We ran r²SCAN on BiAuOTe (P4/nmm, No. 129) and found that its EFG V_zz (Bi) is -4.95 ×10²¹ V/m², its magnitude of C_Q(Bi) is 50.5 MHz, its highest-frequency Bi NQR line is 8.41 MHz, its EFG V_zz (Au) is 2.01 ×10²¹ V/m² and its η_Q(Au) is 0.00.

When Ho3Pt (Pnma, No. 62) is calculated with r²SCAN, the energy above hull (E_hull) is 3 meV per atom.

When Ir-193 Mossbauer data on Y3RhIr2Zn3 (P-62m, No. 189) is calculated with r²SCAN, the quadrupole splitting ΔE_Q of Ir is 3.25 mm/s, the EFG V_zz (Ir) is 21.1 ×10²¹ V/m² and the η_Q(Ir) is 0.00.

We ran r2SCAN+SOC on Ni14IrGa (Amm2) and found that its Ir orbital moment for magnetization along the c axis is 0.062 Bohr magnetons, its Ga orbital moment for magnetization along the c axis is -0.001 Bohr magnetons and its m_L(Ir) with spins along the a direction is 0.070 Bohr magnetons.

When LiH2C5O4 (P-1, No. 2) (at 300 K) is calculated with r²SCAN, the a-axis κ_ph within one 100 nm crystallite is 1.3 W/(m·K), the κ_L ∥ b (within one 100 nm grain) is 2.3 W/(m·K) and the lattice contribution to the thermal conductivity along c within one grain of size 100 nm is 1.2 W/(m·K).

We ran r2SCAN+SOC on HfTi2Zn9 (R-3m, No. 166) and found that its MCA constant is -0.054 MJ/m³ and its magnetocrystalline energy is -0.030 meV per magnetic atom.

We ran r2SCAN+rVV10 and r2SCAN on AgCd2InS4 (Cm, No. 8) and found that its polaronic hole mass is 1.1 m_0.

When Ru2TaSn (I4/mmm) is calculated with r²SCAN, the highest magnon speed is 34 km s⁻¹.

When the 197Au Mössbauer spectrum of Ni6Au2NS (R-3m) is calculated with r²SCAN, the quadrupole splitting ΔE_Q of Au is 0.33 mm/s, the EFG V_zz (Au) is 3.11 ×10²¹ V/m² and the η_Q(Au) is 0.00.

When ziesite (Cu2V2O7) (at 300 K) is calculated with r²SCAN, the κ_lat is 2.7 W/(m·K), the monoisotopic lattice thermal conductivity is 2.7 W/(m·K), the lattice thermal conductivity κ_L for 100 nm grains is 2.3 W/(m·K), the lattice thermal diffusivity is 1.2 mm²/s and the heat-capacity-weighted mean anharmonic linewidth relative to frequency (%) is 3.0.

We ran r2SCAN+rVV10 shifted to the HSE06 gap on Cs6Br3Cl2 (C2/m, No. 12) and found that its static index of refraction (electronic only) is 1.91, its high-frequency dielectric constant is 3.67, its refractive index at 589 nm is 1.24, its birefringence in the long-wavelength limit is 0.033, its 589 nm birefringence is 0.134 and its photon energy at which the direct absorption coefficient reaches 1 μm⁻¹ is 0.86 eV.

We ran r²SCAN on Au2PdAl (P4/mmm, No. 123) and found that its EFG V_zz (Au) is -13.1 ×10²¹ V/m², its η_Q(Au) is 0.20, its magnitude of C_Q(Au) is 173 MHz and its highest-frequency Au NQR line is 86.9 MHz.

We ran r2SCAN with HSE06 band edges on interstitial Ca in dolomite CaMg(CO3)2 (R-3) (remark: further charges may be stable) and found that its double donor level (+2/+1) above E_v is 3.78 eV.

We ran r2SCAN+rVV10 on Sr4PSe2 (Cmcm, No. 63) and found that its net magnetic moment μ is 0.0 μB per atom.

When Zr3Fe2Co (Cmmm) is calculated with r2SCAN+SOC, the Fe orbital moment for magnetization along the c axis is 0.036 Bohr magnetons and the m_L(Fe) with spins along the a direction is 0.035 Bohr magnetons.

We ran r2SCAN with HSE06 band edges on Sb on Sn's site in BaSnF6 (R-3) (in the growth that favours it most) and found that its defect formation energy at mid-gap is -0.84 eV.

When Ca on Zr's site in Ca3ZrSi2O9 (P21/c) (in the growth that favours it most) is calculated with r2SCAN with HSE06 band edges, the defect formation energy at mid-gap is 0.35 eV.

We ran r²SCAN on Ni2Pt (C2/m, No. 12) and found that its EFG V_zz (Pt) is -6.07 ×10²¹ V/m² and its η_Q(Pt) is 0.78.

We ran r²SCAN on the 193Ir Mössbauer spectrum of La2Rh3IrGe4 (P-4m2) and found that its quadrupole splitting ΔE_Q of Ir is 0.83 mm/s, its EFG V_zz (Ir) is 5.37 ×10²¹ V/m² and its η_Q(Ir) is 0.00.

When Ba2B2O5 (P-1) is calculated with r²SCAN, the α_h is 9.28.

We ran r²SCAN on Ir-193 Mossbauer data on Ir2FeSi (P4/mmm, No. 123) and found that its quadrupole splitting ΔE_Q of Ir is 1.08 mm/s, its EFG V_zz (Ir) is 6.99 ×10²¹ V/m² and its η_Q(Ir) is 0.00.

When substitutional lanthanum on the barium site in Ba3ZnPtO6 (R-3c, No. 167) (in the growth that favours it most) is calculated with r2SCAN with HSE06 band edges (remark: further charges may be stable), the defect formation energy at mid-gap is 1.22 eV.

We ran r2SCAN+SOC on LaCrGe3 (P6_3/mmc, No. 194) and found that its La orbital moment for magnetization along the c axis is -0.012 Bohr magnetons, its Cr orbital moment for magnetization along the c axis is -0.005 Bohr magnetons and its m_L(Cr) with spins along the a direction is -0.009 Bohr magnetons.

When C18H17BrO4 (P-1, No. 2) is calculated with r2SCAN+rVV10 shifted to the HSE06 gap, the Abbe's number is 5.3.

When Ti2Cr3Fe (R-3m, No. 166) is calculated with r²SCAN, the Weiss constant θ is 73 K.

When a native arsenic interstitial in Ag2VO2(AsO4) (P-1, No. 2) is calculated with r2SCAN with HSE06 band edges (remark: further charges may be stable), the zero-phonon line for hole capture in charge state +1 is 1.74 eV, the relaxation energy for hole capture in charge state +1 is 0.86 eV and the photoluminescence peak energy for radiative recombination of a valence-band hole with the defect in charge state +1 is 0.88 eV.

We ran r2SCAN+U shifted to the HSE06 gap on K6FeF12 (R-3) and found that its refractive index at 589 nm (E ⊥ c) is 1.45 and its refractive index n_c at 589 nm is 1.49.

We ran r²SCAN on Zn3Fe2O7 (Cmc2_1, No. 36) and found that its antiferromagnetic ordering temperature is 174 K, its magnetic ordering temperature in the mean-field approximation is 285 K, its bandwidth of spin-wave excitations is 46 meV, its highest magnon speed is 18 km s⁻¹ and its minimum spin-wave velocity is 0.98 km s⁻¹.

When WMo2O6 (P4_2/mnm, No. 136) is calculated with r2SCAN+SOC, the MCA constant is 0.28 MJ/m³ and the magnetocrystalline energy is 0.094 meV per magnetic atom.

When the 197Au Mössbauer spectrum of Zr4AuZnC2 (P-6m2) is calculated with r²SCAN, the quadrupole splitting ΔE_Q of Au is -2.61 mm/s, the EFG V_zz (Au) is -24.6 ×10²¹ V/m² and the η_Q(Au) is 0.00.

When Ba4HfIr3O12 (R-3m) is calculated with r²SCAN, the EFG V_zz (Hf) is 4.41 ×10²¹ V/m², the magnitude of C_Q(Hf) is 359 MHz and the highest-frequency Hf NQR line is 77.0 MHz.

We ran r2SCAN0 on Ti5Ge3 (P6_3/mcm, No. 193) and found that its formation energy is -0.8 eV atom⁻¹. When it is measured, the formation enthalpy is -558 kJ/mol, or -0.723 eV per atom (by the third law with an estimated entropy, at 298 K, by Knudsen effusion mass spectrometry).